Crystal & Symmetry & Case & Functional & Result & expt. \\
\hline
PtBe & P6$_3$/mmc, no. 194 & - & r²SCAN & mass per unit volume 14.22 g/cm³; signed distance to the hull of all other phases (positive above) 187 meV/atom; cohesive energy 5.32 eV/atom; DOS at the Fermi level 0.13 per eV per atom & - \\
Ba$_2$Rh$_3$In & R$\bar{3}$m, no. 166 & - & r²SCAN & net spin moment 0.00 μB per atom & - \\
LiBePO4 & I-4 & - & HSE & calculated minimum direct band gap 9.02 eV; mass per unit volume 2.68 g/cm³; signed distance to the hull of all other phases (positive above) 12 meV/atom & - \\
InTaO$_3$ & P4mm, no. 99 & - & GGA-PBE & calculated band gap 1.63 eV & - \\
Ca$_2$MnO$_3$ & Pmmn, no. 59 & - & r2SCAN+U & net spin moment 0.00 μB per atom & - \\
LiSc2NbC2 & P63/mmc & compare: elements & DFT-LDA & DFT-LDA atomic volume 15.35 Å³/atom; LDA-calculated formation enthalpy ΔH$_f$ at 0 K -0.529 eV/atom & - \\
Rb$_3$Tl$_7$S$_5$ & P1, no. 1 & - & GGA-PBEsol & ΔH$_f$ -0.53 eV/atom & - \\
KBeAlF6 & C2 & - & r2SCAN+rVV10 & volume 13.0 Å³/atom & - \\
Ba₂CoTaO₆ & R3̄m, #166 & - & r2SCAN+U & net spin moment 0.00 μB per atom & - \\
CsRbAgF$_6$ & I$\bar{4}$m2, no. 119 & - & r²SCAN & calculated minimum direct band gap 0.65 eV & - \\
LiVO$_3$ & Cmce, no. 64 & - & r2SCAN+rVV10 & net spin moment 0.00 μB per atom & - \\
rutile-type MnF$_2$ & - & - & r²SCAN & ΔH$_f$ -2.89 eV/atom & formation enthalpy = -189 kcal/mol (single crystal, 298 K) \\
tetragonal PbVO$_3$ & - & - & r²SCAN & shear elastic modulus 44.6 GPa; Young's modulus 109 GPa & - \\
Lu2MnO2I4 & P-4m2 & - & GGA-PBE & magnetization μ_0M (PBE) 0.00 T & - \\
SiF & P$\bar{3}$m1, no. 164 & - & r2SCAN+rVV10 & shear elastic modulus 22 GPa; Young's modulus 52 GPa & - \\
HgTi$_2$N$_2$Cl$_4$ & P2$_1$/c, no. 14 & - & HSE & calculated band gap 1.58 eV & - \\
SrBiO$_2$Cl & Cmcm, no. 63 & - & HSE & calculated minimum direct band gap 4.65 eV & band gap = 3.5 eV (powder) \\
Zr$_2$OSe$_3$ & R$\bar{3}$m, no. 166 & - & r2SCAN+rVV10 & mass per unit volume 5.55 g/cm³; signed distance to the hull of all other phases (positive above) 34 meV/atom; cohesive energy 5.91 eV/atom & - \\
RbKGe2Cl6 & R3 & - & r2SCAN+rVV10 & net spin moment 0.00 μB per atom & - \\
Th$_2$NbN$_3$ & Immm, no. 71 & - & r²SCAN & mass per unit volume 10.63 g/cm³; signed distance to the hull of all other phases (positive above) 85 meV/atom; cohesive energy 7.00 eV/atom; DOS at the Fermi level 0.38 per eV per atom & - \\
LaSbTe & Pnma & - & r²SCAN & calculated band gap 0.00 eV & - \\
Ac$_2$NiO$_4$ & Immm, no. 71 & - & r2SCAN linear response, Monte Carlo & T_N (linear response) 175 K & - \\
Cs$_5$BiO$_5$ & P1, no. 1 & no spin & r²SCAN & ΔH$_f$ -1.35 eV/atom & - \\
RaAl2Te4 & Cccm & - & r²SCAN & volume 37.8 Å³/atom & - \\